Computed values

Compound, Space group, System, experimental value, Method, Remark, Result
tetragonal La₅Zn₃, P4/mmm, "Al_Zn defect (site 1 of 2), 1 in 12", -, PBEsol, -, DOS near E_F (about ±0.4 eV) 1.025 states/eV per atom
Y3PdNiCuAl3, P3, "neutral Y vacancy, 27-atom cell", -, r2SCAN+rVV10, -, DOS near E_F (about ±0.4 eV) 0.643 states/eV per atom
trigonal Au₃In₄Sb₂, P3m1, -, -, BEEF-vdW, -, DOS near E_F (about ±0.4 eV) 0.357 states/eV per atom
triclinic Pt₄Pd₅In₄, P-1, "neutral v_Pd defect (site 3 of 3), 26-atom cell", -, optB88-vdW, -, DOS near E_F (about ±0.4 eV) 0.439 states/eV per atom
monoclinic Ta₂NbWSi₈, P2/m, "neutral v_Ta defect (site 1 of 2), 24-atom cell", -, PBEsol, -, DOS near E_F (about ±0.4 eV) 0.335 states/eV per atom
orthorhombic CaZn, Cmcm, "neutral v_Ca defect, 24-atom cell", -, r2SCAN, -, DOS near E_F (about ±0.4 eV) 0.717 states/eV per atom
orthorhombic molybdenum disilicide, Pnma, -, -, HSE06, -, DOS near E_F (about ±0.4 eV) 0.054 states/eV per atom
ScAuCuGa, F-43m, -, -, r2SCAN, -, DOS near E_F (about ±0.4 eV) 0.336 states/eV per atom
monoclinic La₈P₄Se₂S, C2/m, -, -, HSE06, -, DOS near E_F (about ±0.4 eV) 0.423 states/eV per atom; ΔH_mix relative to La₈P₄S₃ (C2/m) and La₈P₄Se₃ (C2/m) 6.555 meV per atom
tetragonal Co₂ZrSi₂, I4/mmm, "In_Co defect, 10% In", -, HSEsol, -, DOS near E_F (about ±0.4 eV) 0.344 states/eV per atom
SrLa2InN, P2/m, "Ga substituting for In, 1 in 6", -, r2SCAN, -, DOS near E_F (about ±0.4 eV) 0.503 states/eV per atom
trigonal TaSn₄Se₁₀, P-3m1, -, -, rVV10, doubtful: the cell's symmetry or starting geometry may have kept it from a lower structure, DOS near E_F (about ±0.4 eV) 0.247 states/eV per atom
D022 TaPd₃, I4/mmm, "Pt_Pd defect (site 2 of 2), 1 in 27", -, HSEsol, -, DOS near E_F (about ±0.4 eV) 0.269 states/eV per atom
trigonal SrMnAsO₆, P312, -, -, r2SCAN, -, DOS near E_F (about ±0.4 eV) 0.287 states/eV per atom; electron spin polarization in an energy window around E_F 96.84 %; maximum site-projected spin moment 2.219 Bohr magnetons
rhombohedral Ag₂Cu₂Al₃, R3m, -, -, r2SCAN, -, DOS near E_F (about ±0.4 eV) 0.259 states/eV per atom
tetragonal Pd₁₂AuIn₃, P4/mmm, "Ge_In defect (site 2 of 2), 1 in 6", -, PBEsol, -, DOS near E_F (about ±0.4 eV) 0.801 states/eV per atom
tetragonal Pd₁₄AuBi, P4/mmm, "neutral Bi_Pd defect (site 5 of 5), 32-atom cell", -, PBEsol, -, DOS near E_F (about ±0.4 eV) 1.177 states/eV per atom
tetragonal CdSn₇O₈, P4mm, -, -, r2SCAN+rVV10, -, DOS near E_F (about ±0.4 eV) 0.131 states/eV per atom
trigonal Sc₃Pt₃CuGe₂, P31m, -, -, HSE06, -, DOS near E_F (about ±0.4 eV) 0.372 states/eV per atom
tetragonal HfIrRhSn, I-4m2, "Zr_Hf defect, 1 in 8", -, r2SCAN, doubtful, DOS near E_F (about ±0.4 eV) 0.376 states/eV per atom
SnGe6Si, Cm, -, -, BEEF-vdW, -, DOS near E_F (about ±0.4 eV) 0.059 states/eV per atom
tetragonal ScZrP₂, P4/mmm, -, -, HSE06, -, DOS near E_F (about ±0.4 eV) 0.262 states/eV per atom
monoclinic HfNb₃CN₂, C2, "vanadium on the niobium site (site 3 of 3), 1 in 15", -, optB88-vdW, -, DOS near E_F (about ±0.4 eV) 0.426 states/eV per atom
orthorhombic Ru₅NiIr₅Co, Imm2, -, -, r2SCAN, -, DOS near E_F (about ±0.4 eV) 0.960 states/eV per atom; electron spin polarization in an energy window around E_F -5.39 %; maximum site-projected spin moment 1.990 Bohr magnetons; ΔH_mix relative to Ru₅Ir₆Co (Immm) and Ru₅Ni₆Co (Immm) 8.540 meV per atom
trigonal Ta₄NbCN₄, P3m1, "neutral Ta_Nb defect, 40-atom cell", -, AM05, -, DOS near E_F (about ±0.4 eV) 0.318 states/eV per atom
full-Heusler Co₂FeSi, -, -, "ordered moment = 2.6 μB (L2_1 full Heusler, for Fe, 300 K, XMCD at L2)", r2SCAN, -, DOS near E_F (about ±0.4 eV) 0.311 states/eV per atom; electron spin polarization in an energy window around E_F -11.02 %; maximum site-projected spin moment 3.124 Bohr magnetons
TaTe5, Cmcm, -, -, v2-sregTM, -, DOS near E_F (about ±0.4 eV) 0.465 states/eV per atom
tetragonal WZnAl₂, I4/mmm, "Ga_Al defect, 1 in 18", -, LDA, -, DOS near E_F (about ±0.4 eV) 0.110 states/eV per atom
hexagonal WRh₃, P6₃/mmc, "Ga_W defect, 16.7% Ga", -, r2SCAN+SOC, -, DOS near E_F (about ±0.4 eV) 0.685 states/eV per atom
tetragonal TiPt₉Pd₂, P4/mmm, "neutral v_Pt defect (site 1 of 4), 24-atom cell", -, HSE06, -, DOS near E_F (about ±0.4 eV) 0.770 states/eV per atom
L12 VPd₃, -, "Sr_V defect, 1 in 8", -, PBEsol, -, DOS near E_F (about ±0.4 eV) 0.906 states/eV per atom; electron spin polarization in an energy window around E_F 61.70 %; net spin magnetic moment per cell 6.756 Bohr magnetons; maximum site-projected spin moment 1.388 Bohr magnetons
monoclinic WInO₄, P2₁/c, -, -, r2SCAN, -, DOS near E_F (about ±0.4 eV) 0.401 states/eV per atom